compound  symmetry  case  theory  remark  result  experimental value
triclinic tetrathiafulvalene (C6H4S4)  -  at 3 GPa  rVV10  -  cell volume per atom 12.3 A^3/atom  C6H4S4 (P-1) at ambient pressure: volume 14.46 Å³/atom (100 K, diffraction)
TiSiC2  P63mc  -0.75% uniaxial strain along [11-20]  mBJ  -  calculated band-gap energy 1.73 eV  -
SiF4  #15  +2% biaxial strain in the (001) plane  HSE06+D3  -  unit-cell edge length a 9.184 angstrom; unit cell dimension b 4.513 angstrom; c lattice constant 8.389 angstrom; ρ 2.232 g/cm³; mean NN distance 1.564 angstrom; shortest F–X distance (X in the first shell) 1.564 angstrom  unstrained SiF4 (cubic, I-43m): density 2.12 g/cm³
Pt2P  #123  -  SCAN+rVV10  -  enthalpy of formation -0.31 eV/atom  -
TiNb2In  #131  -  r2SCAN  -  cell volume per atom 18.5 A^3/atom  -
Hf2ZrNbS8  P3m1  at 8 GPa  vdW-DF-cx  -  DOS within ~0.4 eV of EF 0.244 states/eV per atom  -
M-YNbO4  -  -  MACE-MPA-0 (machine-learned potential)  -  cell volume per atom 12.9 A^3/atom  volume 12.22 Å³/atom (diffraction)
C8H12S4  P-1  at 1.5 GPa  mBEEF  doubtful  direction-averaged hole mass mh (harmonic mean) 2.274 mₑ  -
K3WO4F  #215  -  PET-OMat-S (machine-learned potential)  -  frequency of the lowest Γ-point optical mode (negative values denote imaginary frequencies) 77.50 1/cm  -
CsSn2Br5  #140  -1.5% uniaxial strain along [110]  PBEsol  -  strain energy 0.821 meV/atom; uniaxial stress (tension positive) -0.510 GPa  -
CaNiSi3  #65  -  PBEsol+DMFT  -  maximum dynamically screened moment of a d shell in the paramagnetic state 0.035 μB; maximum instantaneous local moment of a d shell 0.940 μB; quasiparticle mass renormalisation 1.048  -
Cd5S3Te2  Imm2  -0.75% biaxial strain in the (010) plane  HSE06  -  calculated band-gap energy 1.10 eV  CdS0.6Te0.4 (alloy): optical gap 1.54 eV (film, direct allowed transition, Tauc plot)